Computed values

1. orthorhombic SrCa3TeS3 (No. 38): PET-MAD-S 1.6 (machine-learned potential) atomic volume 27 A^3/atom
2. Li2BaSbP (I4mm): M11 calculated direct band gap 4.952 eV
3. cubic NaLaAuAs (No. 216): DFT (r2SCAN) isotropic average of the lattice thermal conductivity tensor at room temperature 1.029 W/m-K, mean κ_lat of the monoisotopic crystal at room temperature 1.029 W/m-K
4. zinc-blende CdTe (F-43m), -0.5% uniaxial strain along [111]: DFT (LDA) calculated band-gap energy 0.4 eV [measured: unstrained CdTe (F-43m): band gap = 1.49 eV (300 K)]
5. cubic Zn2Si (No. 225): revTPSS atomic volume 16 A^3/atom
6. monoclinic Pb2ZrTiO6 (No. 8): DFT-PBEsol bulk modulus 117 GPa [measured: PbZr0.5Ti0.5O3 (alloy): bulk modulus = 76 GPa (ceramic, sample possibly porous)]
7. CuZn2Si (Pmm2), on the lattice of CuZn2Al: HSE12s (remark: doubtful) average Fermi velocity 9.031 10⁵ m/s
8. monoclinic LaAuSO2 (No. 4): HSE12 calculated band-gap energy 2.7 eV
9. monoclinic MgPbSn4Se6 (No. 10): DFT-PBEsol mean bond length at the Se site for 6-fold coordination 2.959 angstrom
10. rhombohedral Ni2PdPt3Sb6 (No. 148): LDA (VWN) electronic density of states near the Fermi level (within about 0.4 eV) 0.533 states/eV per atom
11. parascandolaite (KMgF3), shear strain of +3.38% between the [001] and [110] directions: DFT-PBEsol (remark: without LO-TO splitting) highest phonon wavenumber at q = 0 (without LO–TO splitting) 473 1/cm [measured: unstrained KMgF3 (Pm-3m): highest zone-centre phonon = 456.7 cm⁻¹ (single crystal, infrared reflectivity at room temperature)]
12. Mg4ZnSe5 (R-3m): DFT (LDA) enthalpy of formation -1.0 eV per atom